Calculated properties

Q: What does SevenNet-0 (machine-learned potential) give for InNbO6Pb2 (Amm2, #38)?
A: The formation energy is -1.8 eV per atom.

Task: estimate the PBE result for IrO3Ru (R3c, #161).
Answer: formation energy -0.5 eV per atom

Task: estimate the PBE+U result for CuLuNiO4 (C2/c, #15).
Answer: formation energy -2.1 eV per atom

Task: estimate the BLYP+D3(BJ) result for antifluorite SiSr2.
Answer: formation energy -0.5 eV per atom
Experimentally, SiSr2 (Pnma) has a formation enthalpy of -119.1 kJ/mol, or -0.4115 eV/atom (powder, 298 K, Knudsen effusion mass spectrometry and weight loss).

Task: estimate the PBE result for HfO6Si2 (C222, #21) (remark: doubtful: it includes the strain energy of another functional's geometry).
Answer: formation energy -3.0 eV per atom

Q: What does LDA give for As2OSe2 (P4/nmm, #129)?
A: The formation energy is -0.3 eV per atom.

Q: What does LAK give for Ge2HfO8Ti (C222, #21) (remark: doubtful: it includes the strain energy of another functional's geometry)?
A: The formation energy is -2.7 eV per atom.

Q: What does PW91 give for Pb3PtS7Zr (I4mm, #107) (remark: doubtful: it includes the strain energy of another functional's geometry)?
A: The formation energy is -0.5 eV per atom.